In the lab, CrB (Cmcm) shows a volume of 8.50 Å³/atom (diffraction). When tetragonal CrB (space group I41/amd) is calculated with PBEsol, the volume is 8.1 Å³/atom.

Measurements on LuN (Fm-3m) find a volume of 13.53 Å³/atom (diffraction). When LuN (space group Fm-3m) is calculated with PBE, the volume is 13.5 Å³/atom.

When trigonal Al2GaP2As (space group P3m1) is calculated with LDA, the volume is 20.7 Å³/atom.

When unstrained SrS (Fm-3m) is measured, the volume is 27.27 Å³/atom (diffraction). When rock-salt SrS (space group Fm-3m) (+1.5% biaxial strain in the (001) plane) is calculated with SevenNet-0 (machine-learned potential), the volume is 28.5 Å³/atom.

When Pd3Y (Pm-3m) is measured, the volume is 16.89 Å³/atom (diffraction). We ran WC on L12 Pd3Y and found that its volume is 16.8 Å³/atom.

In the lab, InLi (Fd-3m) shows a volume of 19.53 Å³/atom (diffraction). When cubic InLi (space group Pm-3m) is calculated with PBE, the volume is 19.9 Å³/atom.

Experimentally, unstrained Ta (Im-3m) has a volume of 18.06 Å³/atom (diffraction). When cubic Ta (space group Im-3m) (-1% biaxial strain in the (001) plane) is calculated with PBEsol, the volume is 17.5 Å³/atom.

Experiment gives NaBr (Fm-3m) at ambient pressure a volume of 26.65 Å³/atom (305 K, diffraction). When rock-salt NaBr (space group Fm-3m) (at 2 GPa) is calculated with PBE+D4, the volume is 24.4 Å³/atom.